r2SCAN meta-GGA gives the (110) surface of La2Cu2In (P4/mbm) an E_surf of 1.05 J m-2. r2SCAN meta-GGA predicts that Zr7N8 (P-1) has a ρ_calc of 6.57 g/cm³, a decomposition energy ΔEd (compound minus competing phases) of 3 meV atom⁻¹, an energy of cohesion of 7.09 eV per atom and a total DOS at the Fermi energy of 0.23 per eV per atom. r²SCAN+rVV10, against HSE06's band edges gives O vacancy in Ta2W2O11 (R-3m) an oxygen-vacancy donor ionization energy (EC − ED) of 1.20 eV. r²SCAN+rVV10 predicts that Bi24NbSb7Te48 (P1) (remark: the magnetic order is undecided) has a net spin moment of 0.03 Bohr magnetons per atom. r2SCAN meta-GGA predicts that Ag16PdTa15O48 (R-3) has an E_form of -2.10 eV per atom. r²SCAN+rVV10 gives InNi6Zn3 (P21/m) an elongation of the equilibrium crystal shape of 1, a flatness of the minimum-surface-energy crystal shape of 1.05, a fractional area of the dominant set of symmetry-equivalent faces on the Wulff polyhedron of 29 %, a Wulff-averaged surface energy of 1.967 J m-2, a 5 nm particle formation energy of 0.030 eV per atom and a Wulff crystal sphericity of 0.93. r²SCAN+rVV10 gives SiTe (R-3m) a B0 of 33 GPa. r²SCAN+rVV10 predicts that lime (CaO) has a cell volume per atom of 13.6 Å3/atom. When it is measured, the volume is 13.95 Å³/atom (298 K, diffraction). r2SCAN meta-GGA gives La3As2Se (Immm) a cell volume per atom of 29.3 Å3/atom. r2SCAN meta-GGA predicts that η-AuSn4 (Ccce) has an E_form of 0.03 eV per atom. In experiments on AuSn4 (η, Aea2), the formation enthalpy is -38.7 kJ/mol (273 K). the study of adsorption in HSE06+D4 (starting from r²SCAN's structures) gives the (0001) surface plane of B4Ti3Zn (P-6m2) a CO adsorption energy (HSE06+D4) of -3.773 eV. PBE0 gives MoO4Sc (P-1) a net spin moment of 0.00 Bohr magnetons per atom.